Calculated properties

BaGeWO6 in P312, No. 149 by r²SCAN -> V/N 15 A^3/atom
CaRhBi in Pnma by PBEsol -> V/N 23 A^3/atom
TmIn(BO3)2 in R-3, No. 148 by HSE06 -> V/N 11 A^3/atom
SnP2Se6 in R3, No. 146 by r2SCAN+rVV10 -> V/N 26 A^3/atom
Cu3TaTe2Se2 in Cmm2, No. 35 by r2SCAN+rVV10 -> V/N 24 A^3/atom
Sc2GeO5 in P21/c, No. 14 by r²SCAN -> V/N 11 A^3/atom [measured: Sc2GeO5 (C2/c): volume = 12.69 Å³/atom (diffraction)]
Co2FeO4 in Imma, No. 74 by r²SCAN -> V/N 10 A^3/atom
HfSn in P213, No. 198 by PBEsol -> V/N 22 A^3/atom [measured: volume = 21.88 Å³/atom (diffraction)]
Sc10Ge3Te3 in P-62m by r²SCAN -> V/N 21 A^3/atom
NaAg2In5 in Immm, No. 71 by r²SCAN -> V/N 25 A^3/atom
Ag2HgGeTe2Se2 in C2 by r2SCAN+rVV10 -> V/N 29 A^3/atom
ScHf in Pmma, No. 51 by r²SCAN -> V/N 23 A^3/atom